Experimentally, MgF2 (P42/mnm) has a band gap of 12.4 eV (reflectance). Experimentally, MgF2 (sellaite, P42/mnm) has a density of 3.15 g/cm³ (given as specific gravity). With HSE06, we obtain for MgF2 [I4/m] a calculated least direct gap of 9.50 eV, a density of 2.54 g/cm³ and an energy above competing phases of 51 meV/atom.
Calculations on Bi2O(SO4)Cl2 [C2/c] with r²SCAN yield a density of 5.69 g/cm³, an energy above competing phases of 68 meV/atom and a cohesive energy of 3.77 eV/atom.
With r²SCAN, we obtain for NiCuZn3Sb3 [P3m1] a density of 7.05 g/cm³, an energy above competing phases of 48 meV/atom, a cohesive energy of 2.68 eV/atom and a states at Fermi level of 0.37 per eV per atom.
When CaIn2S4 (Fd-3m) is measured, the band gap is 1.98 eV. Calculations on CaIn2S4 [R-3m] with HSE06 yield a calculated band gap of 1.57 eV.
With r²SCAN, we obtain for V3N2 [R-3c] a magnetic moment of 0.00 μB/atom.
Calculations on Hf3Zr2CoSb3 [P6_3/mcm] with r2SCAN+rVV10 yield a formation energy of -0.64 eV/atom.
Calculations on TiV2Ni4Pt3 [Cm] with r²SCAN yield a density of 12.53 g/cm³, a cohesive energy of 5.48 eV/atom and a states at Fermi level of 0.553 per eV per atom.
With r2SCAN+rVV10, we obtain for K2CdSnTe4 [I-42m] a volume of 33.9 Å³/atom.
Calculations on LiN2 [P63/mmc] with r²SCAN yield a formation energy of -0.28 eV/atom.
Calculations on Ni3Pd3Si2B [P-62m] with r²SCAN yield a volume of 11.6 Å³/atom.
With r²SCAN, we obtain for ReRu4B5 [Amm2] a density of 10.51 g/cm³, an energy above competing phases of 43 meV/atom, a cohesive energy of 6.68 eV/atom and a states at Fermi level of 0.35 per eV per atom.
With r2SCAN+U, we obtain for MgMoF6 [R-3] (remark: the magnetic order is undecided) a magnetic moment of 0.25 μB/atom.
Calculations on RbLi2AlF6 [R-3c] with r²SCAN yield a calculated band gap of 7.69 eV.
Experiment gives HgTe (phase not stated) a band gap of 0.0 eV (zero-gap material). With HSE06, we obtain for cinnabar-type HgTe a calculated band gap of 1.25 eV.
Calculations on Rb2MgTi5O12 [Imm2] with r2SCAN+rVV10 yield a density of 3.79 g/cm³, an energy above competing phases of 14 meV/atom and a cohesive energy of 6.29 eV/atom.
Calculations on double perovskite Ba2DyNbO6 with r2SCANh (remark: 4f levels left out) yield a calculated least direct gap of 4.37 eV.
With r2SCAN+D4, we obtain for TiSbTe2 [P-3m1] a formation energy of -0.60 eV/atom.
With GGA-PBE, we obtain for CaPdIn2 [Cmcm] a magnetic moment of 0.00 μB/atom.
Calculations on Rb2NpF6 [Cmcm] with r²SCAN yield a density of 5.52 g/cm³, an energy above competing phases of -36 meV/atom and a cohesive energy of 4.87 eV/atom.
Calculations on TiOSe [R-3m] with r2SCAN+rVV10 yield a formation energy of -2.27 eV/atom.
With GGA-PBE, we obtain for TlSiBO4 [R-3] a magnetic moment of 0.00 μB/atom.
With r²SCAN, we obtain for ordered ScIn0.5Ga0.5 [Pmmm] a magnetic moment of 0.00 μB/atom.
Calculations on LiMgVF7 [C2] (element: Li) with r2SCAN+U yield an energy above rivals once emptied of Li of 66 meV per atom.
With GGA-PBE, we obtain for AgS4 [C2] a magnetic moment of 0.00 μB/atom.